{"compound": "tetragonal Si2SnGe", "space_group": "P-4m2", "system": "3/3 superlattice", "method": "MACE-MPA-0 (machine-learned potential)", "average volume per atom [Å^3/atom]": 24.5}
{"compound": "hexagonal Al2AsP", "space_group": "P-6m2", "system": "3/3 superlattice", "method": "HSE06", "average volume per atom [Å^3/atom]": 16.9}
{"compound": "cubic LiIr2Si", "space_group": "Fm-3m", "method": "rMS-RPBEl", "average volume per atom [Å^3/atom]": 12.0}
{"compound": "hexagonal TaMoC2", "space_group": "P-6m2", "system": "3/3 superlattice", "method": "MACE-MPA-0 (machine-learned potential)", "average volume per atom [Å^3/atom]": 10.9}
{"compound": "tetragonal LaCoGe3", "space_group": "I4mm", "method": "PET-OMat-S (machine-learned potential)", "average volume per atom [Å^3/atom]": 18.9, "measured": "volume = 18.67 Å³/atom (diffraction)"}
{"compound": "PdAl2", "space_group": "Fm-3m", "method": "r2SCAN", "average volume per atom [Å^3/atom]": 17.1}
{"compound": "SrMg2As2", "space_group": "I4/mmm", "method": "HSE06", "average volume per atom [Å^3/atom]": 24.3}
{"compound": "orthorhombic GeSc2S2Te2", "space_group": "Imm2", "method": "PET-MAD-S 1.6 (machine-learned potential)", "average volume per atom [Å^3/atom]": 25.2}
{"compound": "tetragonal Ca6Mg2CN", "space_group": "P4/mmm", "system": "2/2 superlattice", "method": "PBEsol", "average volume per atom [Å^3/atom]": 25.5}
{"compound": "Ca6SnGeO2", "space_group": "P4/mmm", "system": "1 + 1 superlattice", "method": "HSE06", "average volume per atom [Å^3/atom]": 21.8}
{"compound": "tetragonal CaYSeS", "space_group": "P4mm", "system": "4/4 superlattice", "method": "r2SCAN", "average volume per atom [Å^3/atom]": 23.2}
{"compound": "L12 TiZn3", "method": "PET-OMat-S (machine-learned potential)", "average volume per atom [Å^3/atom]": 15.1, "measured": "volume = 15.20 Å³/atom (diffraction)"}
{"compound": "tetragonal BiOBr", "method": "r2SCAN+D3(BJ)", "average volume per atom [Å^3/atom]": 20.9, "measured": "volume = 20.64 Å³/atom (diffraction)"}
{"compound": "orthorhombic La2Ni2Sn2SiGe", "space_group": "Amm2", "system": "1/1 superlattice", "method": "PET-OMat-S (machine-learned potential)", "average volume per atom [Å^3/atom]": 21.3}
{"compound": "marcasite-type RuN2", "method": "HSE06", "average volume per atom [Å^3/atom]": 8.8}
{"compound": "monoclinic Mg2Cd2SSe3", "space_group": "Cm", "method": "r2SCAN", "average volume per atom [Å^3/atom]": 26.6}